crystal	symmetry	system	theory	remark	result	lab value
scheelite-type CaMoO₄	I4₁/a, #88	biaxially strained by +2% in the (001) plane	DFT-r2SCAN	without LO-TO splitting	highest zone-center phonon frequency 888 cm⁻¹	unstrained CaMoO4 (I41/a): highest zone-centre phonon 879 cm⁻¹ (spontaneous Raman)
TiCu2Ir	Pmm2	-	DFT-r2SCAN	-	formation energy -0.35 eV per atom	-
AuCu₃Sc₄	P4/mmm, #123	at the lattice parameters of Sc₄AuZn₃	DFT-r2SCAN	-	mean distance to the nearest neighbour 2.882 Å; mean distance from the Cu site to its 8 nearest neighbours 2.886 Å	-
CdS₅Sr₄	I4/mmm, #139	-	GW (G0W0 from PBEsol)	-	calculated smallest direct gap 2.811 eV	-
HfO₈P₂Sr	P3̄m1, #164	-	r²SCAN+D3(BJ)	without LO-TO splitting	highest zone-center phonon frequency 1222 cm⁻¹	-
FeTa₅	P4/mmm, #123	biaxially strained by -2.4% in the (100) plane	DFT-r2SCAN	-	lowest optical phonon at the zone centre (negative if imaginary) 60.85 cm⁻¹	-
Cu₂GeSiY	I4mm, #107	-	rMS-RPBEl	-	formation energy -0.58 eV per atom	-
CdCl₆Ta₂	C2/m, #12	-	rVV10	without LO-TO splitting	highest zone-center phonon frequency 341 cm⁻¹	-
HfWS2Te2	P3m1	-	DFT (LDA)	-	volume 22.1 Å³ per atom	-
Tl2InH3F6	C2/m	-	N12	doubtful: it includes the strain energy of another functional's geometry	energy of mixing from TlHF2 and InHF2 in the R-3m structure -0.106 meV/atom	-
AsGaTi	P4/nmm, #129	-	PET-OMat-S (machine-learned potential)	-	lowest optical phonon at the zone centre (negative if imaginary) 77.76 cm⁻¹	-
Mg₂O₆SbY	R3̄, #148	at the lattice parameters of Mg₂BiSbO₆	DFT-r2SCAN	-	static dielectric constant 12.6	-
Cd₄S₃SeTe₂Zn₂	C2, #5	-	DFT-HSE06	-	formation energy -0.71 eV per atom	-
PbZr₃	Cmcm, #63	-	DFT-PBEsol	-	lowest optical phonon at the zone centre (negative if imaginary) 71.54 cm⁻¹	-
Ba₆Ca₃MgSr₂	Imm2, #44	+0.75% strain applied along the [100] axis	DFT-r2SCAN	-	lowest optical phonon at the zone centre (negative if imaginary) 22.97 cm⁻¹	-
In₂N₄ScY	C2/m, #12	biaxially strained by -2.4% in the (001) plane	DFT-PBEsol	-	calculated smallest direct gap 1.969 eV	-
BaNiO₈Si₂Sr₂	P3̄m1, #164	-	DFT-HSE06	-	net magnetic moment 0.14 μB per atom	-
As₄S₅	P2₁, #4	at the lattice parameters of P₄S₅	r²SCAN+D3(BJ)	-	calculated band gap 1.80 eV	-
CrB-type GeY	-	+3.6% shear deformation between [010] and [100]	DFT (LDA)	-	density of states within about 0.2 eV of the Fermi level 0.499 states/eV per atom; mean Fermi velocity 4.555 10⁵ m/s; energy relative to the unstrained cell 4.849 meV/atom; shear stress 1.990 GPa	-
ordered Ba₀.₇₅Ca₀.₂₅	Pm3̄m, #221	-	DFT-r2SCAN	-	density of states within about 0.2 eV of the Fermi level 1.625 states/eV per atom; mean Fermi velocity 1.922 10⁵ m/s; Drude plasma energy (mean over directions) 1.918 eV; resistivity times mean free path, ρλ (mean over directions) 40.14 10⁻¹⁶ Ω m²	-
Sr2ScTaO6	I4/m	-	DFT-r2SCAN	-	formation energy -3.51 eV per atom	-
Al5PAsSb3	Imm2	at 2 GPa	DFT-PBEsol	doubtful	mean electronic relative permittivity 10.82; long-wavelength refractive index (mean over directions) 3.289	-
HfIr₂	Cmmm, #65	-	RPA@r²SCAN	-	formation energy -0.89 eV per atom	-
ordered TiW₀.₅Mo₀.₅SSe₃	Pmm2, #25	(010)-plane biaxial strain: +2%, cell clamped out of plane	DFT-r2SCAN	-	density of states within about 0.4 eV of the Fermi level 0.507 states/eV per atom	-